Compound; Space group; System; measured; Method; Remark; Result
ZrPtGa; P6₃/mmc, No. 194; uniaxial strain ε = +1.5% along [11-20]; -; r2SCAN+SOC; doubtful; strain energy Es 2.632 meV/atom
AlTaSe4; P2/c; -; -; r²SCAN; -; DOS within ~0.4 eV of EF 0.139 states/eV per atom
HfTe; P63mc; -; -; optB88-vdW; -; formation energy per atom -0.26 eV per atom
SrSc₂O₄; Fd-3m, No. 227; -; -; PBEsol; -; atomic volume 13.9 Å^3/atom
La₂Zr₂O₅Te₂; I4/mmm, No. 139; pressurized to 9 GPa; -; HSE06; -; atomic volume 18.7 Å^3/atom
InGa₅Sb₃As₃; P3m1, No. 156; -; -; HSE12; -; calculated Eg^dir 0.331 eV
Na2RbRhCl6; R3; -; -; r2SCAN+D3(BJ); -; calculated Eg^dir 2.185 eV
LaIrGe₃; I4mm, No. 107; -; -; PBEsol; -; atomic volume 19.6 Å^3/atom
Ca₂LaO₃; P-3m1, No. 164; -; -; HSE06; -; formation energy per atom -2.89 eV per atom
RbKNaBi; F-43m, No. 216; -; -; PBEsol; -; "Voigt–Reuss–Hill shear modulus 7.41 GPa; VRH Young's modulus 19.06 GPa; elastic stiffness c11 23.16 GPa; elastic stiffness c12 10.71 GPa; elastic stiffness c44 8.32 GPa; Poisson's ratio (Voigt–Reuss–Hill average) 0.286"
In₂Al₃PAs₄; I-4m2, No. 119; -; -; r2SCAN+D3(BJ)-ATM; -; hole effective mass (harmonic mean over directions) 0.218 m0
Ca₂RhPdGa; Imm2, No. 44; -; -; MACE-MPA-0 (machine-learned potential); -; formation energy per atom -0.72 eV per atom
Ba₂Sr₂SbBr₅; Immm, No. 71; -; -; EV93; -; me* 0.51 m0
Ti4LiCu; Cmmm; on the lattice of Zr4LiCu; -; r²SCAN; -; DOS within ~0.2 eV of EF 0.847 states/eV per atom
Y₃PdZn₂; P4/mmm, No. 123; -; -; r²SCAN; -; "density 6.293 g/cm³; average distance from each atom to its closest neighbor 3.048 Å; cell parameter a 3.546 Å; unit cell dimension c 10.57 Å; mean Pd-site bond distance (CN = 8) 3.037 Å"
MnNiIrPt; Pmmm, No. 47; -; -; PBEsol; -; "DOS within ~0.2 eV of EF 1.036 states/eV per atom; average electron speed at the Fermi level 3.111 10⁵ m/s; spin polarization near EF 37.15 %; Voigt–Reuss–Hill shear modulus 135.0 GPa; VRH Young's modulus 345.9 GPa; largest local magnetic moment (spin contribution) 3.033 μ_B"
SnPtTe₄; Imma, No. 74; -; -; PBEsol; -; Debye temperature from elastic constants 140.3 K
Cs₂PdCl₄; P4/mmm, No. 123; -; -; optB88-vdW; doubtful; me* 1.25 m0
YCo2P2; I4/mmm; -; -; OFR2; -; total magnetic moment per atom 0.28 μ_B/atom
Cu₃VS₃Te; R3m, No. 160; -; -; LDA+U; -; "lowest optical-branch frequency at the BZ center (negative for an imaginary mode) 78.98 1/cm; average high-frequency dielectric constant 7.807; static refractive index n(0) averaged over directions 2.794"
YMn₂Pb₂; I4/mmm, No. 139; -; -; PBEsol; not the ground state; total magnetic moment per atom 0.97 μ_B/atom
CuAgHgSnSe₄; I-4, No. 82; -; -; LDA; -; atomic volume 25.0 Å^3/atom
LaPdSn; P-62m; -; -; CHGNet 0.3.0 (machine-learned potential); without LO-TO splitting; highest Γ-point phonon frequency 99 1/cm
Mg₇In; Fm-3m, No. 225; -; -; PET-OMAD-S (machine-learned potential); -; "polycrystalline longitudinal sound velocity 4.837 km s⁻¹; transverse acoustic velocity vT in polycrystalline form 2.468 km s⁻¹; Debye temperature from elastic constants 292.0 K"
TiNbGeC; P-3m1; -; -; r2SCAN+rVV10; -; atomic volume 13.8 Å^3/atom
CuAu-ordered GaAlAs₂; -; -; -; LDA; -; atomic volume 22.5 Å^3/atom
Zn2STe; P3m1; +1.2% biaxial strain in the (11-20) plane; unstrained ZnS0.5Te0.5 (alloy): band gap 2.36 eV; HSE06; -; calculated energy gap 1.03 eV
PtPdPb; C2/m, No. 12; -; -; r²SCAN; -; "density 15.29 g/cm³; average distance from each atom to its closest neighbor 2.807 Å; cell parameter a 9.894 Å; unit-cell edge length b 4.093 Å; unit cell dimension c 5.642 Å; β (conventional cell) 104.7 deg"
B4P3Sb; P3m1; +1% uniaxial strain along [1-100], other dimensions held; -; PET-OMat-S (machine-learned potential); -; "strain energy Es 1.180 meV/atom; uniaxial tensile stress (negative in compression) 2.859 GPa"
Sn₃Pb₃Si₂; P3m1, No. 156; -; -; r²SCAN; -; lowest optical-branch frequency at the BZ center (negative for an imaginary mode) 19.87 1/cm
Ca₂Co₂BSi; Immm, No. 71; (100) plane strained biaxially by -3%, remaining dimensions unchanged; -; r²SCAN; -; lowest optical-branch frequency at the BZ center (negative for an imaginary mode) 108.2 1/cm
monoclinic ZnMoO₄; -; -1.5% (100) biaxial strain; unstrained ZnMoO4 (P2/c): highest zone-centre phonon 878 cm⁻¹ (powder, FT-Raman); PET-OMat-S (machine-learned potential); without LO-TO splitting; highest Γ-point phonon frequency 805 1/cm